Computed values

r²SCAN run on Ti4InN3 (space group #194), P-for-N substitution (site 2 of 2), doped with 4.17% phosphorus finished: computed gap between filled and empty levels = 0.000 eV
PBEsol run on stannic oxide (space group #227) finished: volume = 14.9 Å³ per atom [measured: SnO2 (P42/mnm): volume = 11.92 Å³/atom (diffraction)]
PBEsol run on Ti5In4, (110) film, about 7 Å thick finished: lattice constant a = 3.272 Å, lattice constant b = 14.27 Å, mean distance to the nearest neighbour = 2.847 Å, height between the outermost atoms = 5.329 Å
r²SCAN run on BeZn2Te2Se (space group #8) finished: transverse speed of sound in a polycrystal = 2.380 km/s, elastic Debye temperature = 271.0 K